{"compound": "Hf2Sn", "space_group": "I4/mmm, No. 139", "system": "+3% biaxial strain parallel to (001), zero out-of-plane strain", "method": "DFT-HSE06", "remark": "doubtful: the average over energy may be far from the value at the Fermi level itself, and can even change the other way", "DOS near E_F (about ±0.2 eV) [states/eV per atom]": 0.310}
{"compound": "Zn5OTe4", "space_group": "I-4, No. 82", "method": "GW (G0W0@r²SCAN)", "lowest photon energy hν with α ≥ 10 μm⁻¹ [eV]": 2.701, "reflectance R at λ = 589 nm [%]": 26.06, "n at 589 nm": 3.075, "extinction coefficient k at 589 nm": 0.167, "n at 193 nm": 1.969, "extinction coefficient k at 193 nm": 2.336}
{"compound": "KCdCO3H", "space_group": "P-6m2, No. 187", "system": "with the lattice vectors of KCdCO3F", "method": "SCAN", "harmonic average of the effective mass of holes over crystal directions [m_e]": 1.416}
{"compound": "AuCu2AsSe4", "space_group": "P-42m, No. 111", "method": "HSE12s", "theoretical bandgap energy [eV]": 0.00}
{"compound": "NaCrSe2", "space_group": "P-3m1, No. 164", "experimental value": "NaCrSe2 (R-3m): volume = 20.34 Å³/atom (4 K, diffraction)", "method": "DFT-r2SCAN", "volume [A^3/atom]": 20.8}
{"compound": "Pb3C", "space_group": "Cmme", "method": "DFT-PBEsol", "minimum optical phonon frequency ω_min at the Γ point (imaginary modes negative) [cm-1]": -75.79}
{"compound": "Sn2Pb2SSe3", "space_group": "P3m1, No. 156", "system": "under 4.5 GPa pressure", "method": "DFT-r2SCAN", "dilatation ΔV/V [%]": -10.20}
{"compound": "Cs3TiF6", "space_group": "I4/mmm, No. 139", "method": "PBEsol+SOC", "highest spin moment of any atom [μ_B]": 0.886, "magnitude of the largest atomic orbital magnetic moment [μ_B]": 0.352}
{"compound": "KSeO4", "space_group": "P-1", "method": "DFT-r2SCAN", "theoretical direct band gap [eV]": 4.061}
{"compound": "TiPdGe", "space_group": "P-6m2, No. 187", "experimental value": "TiPdGe (P-62m): volume = 15.52 Å³/atom (293 K, diffraction)", "method": "DFT-r2SCAN", "volume [A^3/atom]": 15.3}
{"compound": "VW2", "space_group": "P21/m", "method": "DFT-PBEsol", "volume [A^3/atom]": 14.8}
{"compound": "InAl4P4As", "space_group": "I-4, No. 82", "method": "DFT-HSE06", "theoretical direct band gap [eV]": 2.795, "harmonic average of the effective mass of holes over crystal directions [m_e]": 0.308}
{"compound": "FeIr2", "space_group": "P-3m1, No. 164", "system": "UUD spin structure", "method": "BEEF-vdW", "net magnetic moment μ [μB/atom]": 0.20}
{"compound": "cubic BaTiO3", "space_group": "Pm-3m, No. 221", "experimental value": "band gap = 3.41 eV (thermal gap from high-temperature equilibrium conductivity (above 600 C), conductivity minimum vs PO2)", "method": "WC", "theoretical direct band gap [eV]": 1.897}
{"compound": "Mg2GeS4", "space_group": "P-3m1, No. 164", "method": "MACE-MPA-0 (machine-learned potential)", "remark": "without LO-TO splitting", "highest optical phonon frequency at Γ [cm-1]": 386}
{"compound": "Xe", "space_group": "Fm-3m, No. 225", "experimental value": "Xe (solid, Fm-3m): band gap = 9.28 eV (exciton absorption spectrum)", "method": "LDA+SOC", "theoretical direct band gap [eV]": 5.380}
{"compound": "Y2NiGe3", "space_group": "P6/mmm, No. 191", "system": "-3% (11-20) biaxial strain", "method": "DFT-r2SCAN", "theoretical bandgap energy [eV]": 0.00}
{"compound": "NaCd2InSe4", "space_group": "I-42m, No. 121", "method": "DFT-PBEsol", "Debye temperature Θ_D from the average sound velocity [K]": 163.3}
{"compound": "MgCd4Zn2Te7", "space_group": "Imm2, No. 44", "system": "-2% uniaxial strain parallel to [100]", "method": "DFT-HSE06", "theoretical bandgap energy [eV]": 1.77}
{"compound": "Hg3BeS4", "space_group": "Amm2", "method": "DFT-r2SCAN", "remark": "without LO-TO splitting", "highest optical phonon frequency at Γ [cm-1]": 483}
{"compound": "MgAg2SiSe4", "space_group": "I-42m", "method": "CAM-B3LYP", "theoretical bandgap energy [eV]": 4.43}
{"compound": "Ti2GaN", "space_group": "P63/mmc", "system": "+1.6% uniaxial strain along [1-100]", "method": "HISS+SOC", "DOS near E_F (about ±0.2 eV) [states/eV per atom]": 0.328}
{"compound": "Si3GeC4", "space_group": "Amm2, No. 38", "system": "under 3 GPa pressure", "method": "GFN1-xTB (tight binding)", "theoretical direct band gap [eV]": 3.394}
{"compound": "RbScI4O12", "space_group": "C2", "method": "DFT-HSE06", "mean bond length between the Sc site and its 4 nearest neighbours [angstrom]": 2.099}